DFT results

Task: estimate the revPBE result for Ca₂ZrSnO₆ (space group No. 25).
Answer: m_e* 0.41 mₑ

Task: estimate the DFT-PBE result for LaRu₃Si₂ (space group No. 191) (at 8 GPa).
Answer: average volume per atom 16.2 Å3/atom
Measurements on LaRu3Si2 (P63/m) at ambient pressure find a volume of 16.55 Å³/atom (diffraction).

Task: estimate the PET-OMat-S (machine-learned potential) result for Pd₂Ni₂SnSi₃ (space group No. 6).
Answer: bulk elastic modulus 132 GPa

Q: What does DFT-PBEsol give for Sc₅YN₆ (space group No. 12) (+3% uniaxial strain along [100], other dimensions held)?
A: The average distance from each atom to its closest neighbor is 2.241 Å, the minimum first-shell distance around Y is 2.330 Å and the maximum first-shell Y–neighbour separation r_max is 2.398 Å.

Q: What does r2SCAN+rVV10 give for ThRu₂Ge₂ (space group No. 139) (+1.6% uniaxial strain along [110], other dimensions held)?
A: The DOS within ~0.2 eV of E_F is 0.432 states/eV per atom.

Task: estimate the PET-OMAD-S+D3(BJ) (machine-learned potential) result for ZrSSe (space group P3m1) (-2.4% uniaxial strain along [11-20]).
Answer: softest optical mode frequency at q = 0 (negative if unstable) 125.7 1/cm

Q: What does DFT-r2SCAN give for RuNi3Si8 (space group Cmmm)?
A: The DOS within ~0.4 eV of E_F is 0.209 states/eV per atom.

Q: What does WC give for cubic ZnTe (+1.5% biaxial strain in the (110) plane)?
A: The energy difference ΔE with respect to the unstrained lattice is 3.667 meV atom⁻¹ and the average of the two in-plane principal stresses (tension taken as positive) is 1.318 GPa.